compound, space group, functional, cell volume per atom [Å3/atom], expt.
Ag4TeO5, C2/c, r2SCAN meta-GGA, 13.7, -
Li2NiGeO4, Imma, r²SCAN+U, 8.6, -
CuHfVO5, P-1, r2SCAN meta-GGA, 10.3, -
KCu3O4, C2/m, r2SCAN meta-GGA, 16.0, -
WMn4SiB2, I4/mcm, r2SCAN meta-GGA, 11.3, -
MnWO4(SeO3), P21/c, HSE06+D3, 11.8, -
MnSiO3 clinopyroxene, -, r²SCAN+U, 11.5, volume = 11.39 Å³/atom (diffraction)
Mo9Ge, P4/n, r2SCAN meta-GGA, 15.5, -
Y2Si, Amm2, r2SCAN meta-GGA, 26.3, -
AlSi4C4N, P3m1, r2SCAN meta-GGA, 10.4, -
La3O4, R-3m, r2SCAN meta-GGA, 20.1, -
Ti4CrMnInSb, Pmm2, r2SCAN meta-GGA, 17.2, -
MgFeAlSbTe3, Pc, r2SCAN meta-GGA, 30.7, -
antiperovskite Mn3PtN, Pm-3m, r2SCAN meta-GGA, 12.7, volume = 12.53 Å³/atom (diffraction)
BiAuO(SO4), P-1, r²SCAN+rVV10, 15.0, -
Co4Sn5, Cmcm, r2SCAN meta-GGA, 18.9, -
Ba2ReO3N, I4mm, r2SCAN meta-GGA, 15.8, -
MgIn2Ga, P4/mmm, r2SCAN meta-GGA, 22.2, -
CrHfNSe2, P21/m, r²SCAN+rVV10, 17.4, -
Zr2NbAl, P42/mmc, r2SCAN meta-GGA, 19.9, -
CaLaO2, R-3m, r2SCAN meta-GGA, 15.4, -
LaBiSbO6, C2/c, r²SCAN+rVV10, 13.9, -
CrSbO3, Pnma, r²SCAN+U, 11.4, -
Lu2MnO4, P21/c, r²SCAN+U, 13.1, -
ScBi3As4, Pm, r²SCAN+rVV10, 25.4, -
WAlCN, Pnnm, r2SCAN meta-GGA, 9.4, -
Sc2WN4, Fd-3m, r2SCAN meta-GGA, 12.2, -
Cu4Si3, R-3m, r2SCAN meta-GGA, 14.4, -
Ti2Ga2N, P-3m1, r2SCAN meta-GGA, 13.6, -
KF, Amm2, r2SCAN meta-GGA, 29.1, KF (Fm-3m): volume = 19.11 Å³/atom (diffraction)
ZrSi2N4, I-4, r2SCAN meta-GGA, 11.8, -
Sc2TiSnO6, P-31c, r²SCAN+rVV10, 16.2, -